{"formula": "Zr2HfN3 (0 1 0)", "sg": "Immm", "case": "9.1 Å thick film", "xc": "DFT (LDA)", "work function Φ [eV]": 2.48}
{"formula": "Al3Rh (11-20)", "sg": "P-6m2", "case": "5.8 Å thick film", "xc": "DFT-PBEsol", "work function Φ [eV]": 4.15}
{"formula": "YRu2P2", "sg": "I4/mmm", "case": "(100) surface, 4.0 Å film", "xc": "DFT-PBEsol", "work function Φ [eV]": 4.38}
{"formula": "Zr2HfCN2 (0 1 0)", "sg": "Immm", "case": "6.9 Å thick film", "xc": "WC", "work function Φ [eV]": 2.53}
{"formula": "epsilon-iron monosilicide (0 0 1)", "case": "11.0 Å thick film", "xc": "optB86b-vdW", "remark": "doubtful", "work function Φ [eV]": 4.75}
{"formula": "SnGeTe2Se2", "case": "sheet", "xc": "DFT-PBE", "work function Φ [eV]": 5.10}
{"formula": "gold (Au)", "case": "(1 1 1) facet, 7.0 Å thick film", "xc": "DFT-PBE", "work function Φ [eV]": 5.32, "experiment": "work function = 5.5 eV ((111) face, two-photon photoemission)"}
{"formula": "Al3Ag (1 0 0)", "sg": "C2/m", "case": "14.3 Å thick film", "xc": "DFT-PBE", "work function Φ [eV]": 4.07}
{"formula": "elemental silver (Ag)", "case": "(0001) surface slab, thickness ≈ 12 Å, Cu substituted for the outermost Ag", "xc": "DFT-PBEsol", "work function Φ [eV]": 4.60}
{"formula": "Rh5Ir", "case": "(100) surface slab, ≈13-Å-thick layer, film plane {111} in the underlying cubic frame, outermost Rh exchanged for Cu", "xc": "DFT-PBE", "work function Φ [eV]": 4.80}
{"formula": "FeB-type manganese monoboride (0 0 1)", "sg": "Pnma", "case": "4.1 Å thick film", "xc": "DFT-PBEsol", "remark": "doubtful", "work function Φ [eV]": 4.98}
{"formula": "MoRu", "sg": "P-6m2", "case": "(11-20) surface, 9.6 Å film", "xc": "revPBE", "work function Φ [eV]": 4.19}
{"formula": "Ti2ZrN3 (1 1 0)", "sg": "I4/mmm", "case": "4.4 Å thick film", "xc": "DFT-r2SCAN", "work function Φ [eV]": 2.39}
{"formula": "B2 TiRu", "sg": "Pm-3m", "case": "(110) surface, 10.8 Å film", "xc": "DFT (LDA)", "work function Φ [eV]": 4.74}
{"formula": "Cu3Au-type ZnPt3 (1 1 1)", "case": "4.5 Å thick film", "xc": "DFT-r2SCAN", "work function Φ [eV]": 5.25}
{"formula": "aluminum (Al)", "case": "(0001) surface slab, thickness ≈ 12 Å, Cu substituted for the outermost Al", "xc": "DFT-PBE", "work function Φ [eV]": 4.60}
{"formula": "titanium(II) sulfide (TiS)", "case": "(10-10) surface slab, approximately 8 Å thick", "xc": "DFT-PBE", "work function Φ [eV]": 3.89}
{"formula": "MgAg3", "case": "(111) film, about 9 Å thick", "xc": "PBEsol+D3", "work function Φ [eV]": 4.40}
{"formula": "TiHfSi2 (0 1 0)", "sg": "P21/m", "case": "7.4 Å thick film", "xc": "DFT-PBE", "work function Φ [eV]": 3.75}
{"formula": "Mo2TaNb (1 1 0)", "sg": "Fm-3m", "case": "9.0 Å thick film", "xc": "DFT-PBEsol", "work function Φ [eV]": 4.59}
{"formula": "Cu2InAl3", "sg": "Fmm2", "case": "(110) surface, 8.6 Å film", "xc": "DFT-PBE", "work function Φ [eV]": 4.03}
{"formula": "Pd", "sg": "Fm-3m", "case": "(001) surface, 7.8 Å film", "xc": "DFT-PBEsol", "work function Φ [eV]": 5.24, "experiment": "Pd (fcc, Fm-3m): work function = 5.12 eV"}
{"formula": "VTaC (11-20)", "sg": "P3m1", "case": "7.5 Å thick film", "xc": "WC", "work function Φ [eV]": 3.18}
{"formula": "epsilon-SnAg3 (1 0 0)", "sg": "Pmmn", "case": "4.9 Å thick film", "xc": "r2SCAN+D3(BJ)+SOC", "work function Φ [eV]": 4.37}
{"formula": "CaF2-type platinum dialuminide (1 1 0)", "case": "6.3 Å thick film", "xc": "DFT-PBEsol", "work function Φ [eV]": 4.63}
{"formula": "HfTa2C3", "sg": "Immm", "case": "(001) surface, 4.8 Å film", "xc": "DFT-PBEsol", "work function Φ [eV]": 4.37}
{"formula": "P2-NaCoO2", "sg": "P63/mmc", "case": "(11-20) surface, 4.4 Å film", "xc": "vdW-DF-cx", "work function Φ [eV]": 3.17}
{"formula": "Hf2Zr4C3N3", "sg": "C2/m", "case": "(100) surface, 14.7 Å film", "xc": "DFT-PBE", "work function Φ [eV]": 3.19}
{"formula": "HfTiN2", "sg": "P4/mmm", "case": "(110) surface, 8.8 Å film", "xc": "DFT-PBE", "work function Φ [eV]": 2.34}
{"formula": "TiZrHfN3 (0 1 0)", "sg": "Imm2", "case": "8.9 Å thick film", "xc": "DFT-r2SCAN", "work function Φ [eV]": 2.15}
{"formula": "Pb3S2Se (11-20)", "sg": "P-3m1", "case": "6.3 Å thick film", "xc": "DFT-HSE06", "remark": "doubtful", "work function Φ [eV]": 4.42}
{"formula": "copper (Cu)", "case": "(0 0 1) facet, 3.6 Å thick film", "xc": "PBE+D3(BJ)", "work function Φ [eV]": 4.72, "experiment": "work function = 4.59 eV (fcc, single crystal, (001) face)"}